According to rigid-ion Morse (force field), CoNi₃O₄ (Cmmm, orthorhombic) (+1% [001] uniaxial strain) has a volume per atom of 9.3 Å^3/atom.
At the GGA-PBEsol level, TiNbSi4 (F222) (-0.75% biaxial strain in the (001) plane) shows a volume per atom of 13.9 Å^3/atom.
At the PET-OMat-S (machine-learned potential) level, Ga (I-43d) (-3% uniaxial strain along [110]) shows a volume per atom of 19.1 Å^3/atom. Experiment gives unstrained Ga (Cmcm) a volume of 18.63 Å³/atom (220 K, diffraction).
At the PET-OMat-S (machine-learned potential) level, PVO₄ (Cmmm, orthorhombic) (biaxially strained by +2.4% in the (001) plane) shows a volume per atom of 9.5 Å^3/atom. In the lab, unstrained PVO4 (Cmcm) shows a volume of 10.65 Å³/atom (diffraction).
According to GGA-PBE, ordered Ga₀.₅In₀.₅N (P4/mmm, tetragonal) has a volume per atom of 11.6 Å^3/atom.
According to rVV10, gallium mononitride (P6₃/mmc, hexagonal) has a volume per atom of 16.0 Å^3/atom. As measured, GaN (P63mc) has a volume of 11.52 Å³/atom (diffraction).
At the r²SCAN level, Ti6InAlC2 (P4/mmm) shows a volume per atom of 14.8 Å^3/atom.
According to GGA-PBE, cubic dimagnesium stannide has a volume per atom of 26.2 Å^3/atom. Experiment gives it a volume of 25.80 Å³/atom (diffraction).
At the PET-OMat-S (machine-learned potential) level, NiGa₂Se₄ (I4̄2m, tetragonal) shows a volume per atom of 24.2 Å^3/atom.
According to PBE+D3(BJ), Fe₄AsPCl₂ (P4mm, tetragonal) (opposite spins on successive (100) layers) has a volume per atom of 16.8 Å^3/atom.
At the PET-OMat-S (machine-learned potential) level, ordered Na₀.₅Li₀.₅Se (P6₃/mmc, hexagonal) shows a volume per atom of 23.3 Å^3/atom.
At the GFN1-xTB (tight binding) level, InGa₂N₃ (Cmc2₁, orthorhombic) (-1% [100] uniaxial strain) shows a volume per atom of 14.1 Å^3/atom.
According to PET-OMat-S (machine-learned potential), Mg2CdHg3O6 (P3m1) has a volume per atom of 13.0 Å^3/atom.
According to PET-OMat-S (machine-learned potential), thortveitite-type indium pyrosilicate (at 6 GPa) has a volume per atom of 12.0 Å^3/atom. In experiments on In2Si2O7 (C2/m) at ambient pressure, the volume is 11.89 Å³/atom (300 K, diffraction).
At the MACE-MPA-0 (machine-learned potential) level, EuSnN₂ (P3m1, trigonal) (biaxially strained by -2% in the (101̄0) plane) shows a volume per atom of 17.8 Å^3/atom.
According to GGA-PBE, HfZrVRe₃ (P6₃mc, hexagonal) has a volume per atom of 17.2 Å^3/atom.
According to GFN1-xTB (tight binding), ordered Ge₀.₂₅Si₀.₇₅ (P6̄m2, hexagonal) has a volume per atom of 22.6 Å^3/atom.
At the MACE-MPA-0+D3(BJ) (machine-learned potential) level, LuGa₂AlS₆ (R3, rhombohedral) (biaxially strained by +4.5% in the (0001) plane) shows a volume per atom of 20.1 Å^3/atom.
At the r²SCAN level, Li₃GaAs₂Mo₂O₁₄ (P1̄, triclinic) shows a volume per atom of 11.3 Å^3/atom.
According to LDA, RhCu2Al6 (I4/mmm) (at 3 GPa) has a volume per atom of 15.2 Å^3/atom.
At the Stillinger-Weber (force field) level, ordered HgS₀.₅Se₀.₅ (P3m1, trigonal) shows a volume per atom of 26.6 Å^3/atom.
At the PBE+D4 level, Rb2NaBiF6 (P4/mmm) shows a volume per atom of 20.2 Å^3/atom. As measured, Rb2NaBiF6 (Fm-3m) has a volume of 18.24 Å³/atom (diffraction).
At the PET-OMat-S (machine-learned potential) level, PtRu₅ (Pmmm, orthorhombic) shows a volume per atom of 14.1 Å^3/atom.
According to AM05, CoPt₃SiGe₃ (Pm, monoclinic) has a volume per atom of 15.0 Å^3/atom.
According to PET-OMAD-S (machine-learned potential), Hf3C2 (R3m) has a volume per atom of 14.7 Å^3/atom.
According to r²SCAN, HfSnZr₂O₆S₂ (Fmm2, orthorhombic) has a volume per atom of 14.8 Å^3/atom.
According to GGA-PBEsol, Pd2GeSi (P21/m) (-1.2% biaxial strain in the (001) plane) has a volume per atom of 15.0 Å^3/atom.
According to r²SCAN, diantimony trioxide (P3̄m1, trigonal) (at 3 GPa) has a volume per atom of 13.7 Å^3/atom. As measured, Sb2O3 (Fd-3m) at ambient pressure has a volume of 17.17 Å³/atom (diffraction).
According to GGA-PBEsol, La₂Tl (P6₃/mmc, hexagonal) has a volume per atom of 31.0 Å^3/atom.
At the GGA-PBEsol level, GaAlSe₃ (Imma, orthorhombic) shows a volume per atom of 21.4 Å^3/atom.
At the GGA-PBEsol level, AuBi₂Sb₂ (Aea2, orthorhombic) shows a volume per atom of 27.5 Å^3/atom.
According to SCAN, tetragonal perovskite barium titanium oxide has a volume per atom of 13.1 Å^3/atom. Measurements on BaTiO3 (P4mm) find a volume of 12.85 Å³/atom (diffraction).